Ga4Al2Sb3P3 [P3m1] by PBEsol -> atomic volume 24.4 Å^3/atom
Al6 N1 P5 [Pmm2] by GFN1-xTB (tight binding) -> atomic volume 19.9 Å^3/atom
Ca3 Lu2 Rh6 Y1 [Cmmm] by HSE12 -> atomic volume 19.5 Å^3/atom
Pt2CuAl [P4/mmm] by EAM (force field) (remark: doubtful: it relaxed to a cell whose proportions differ from the given one's by over 8%) -> atomic volume 14.0 Å^3/atom
Ti3CN2 [Immm] by BEEF-vdW -> atomic volume 9.8 Å^3/atom
rhenium trioxide (ReO3) [P4/mmm] by PET-OMat-S (machine-learned potential) -> atomic volume 13.6 Å^3/atom; vs measured: ReO3 (Pm-3m): volume = 13.02 Å³/atom (diffraction)
As2 S1 Te2 [R-3m], at 1 GPa by rev-vdW-DF2 -> atomic volume 24.9 Å^3/atom
Fe1 Ir1 Si8 [Cmmm] by BEEF-vdW -> atomic volume 15.1 Å^3/atom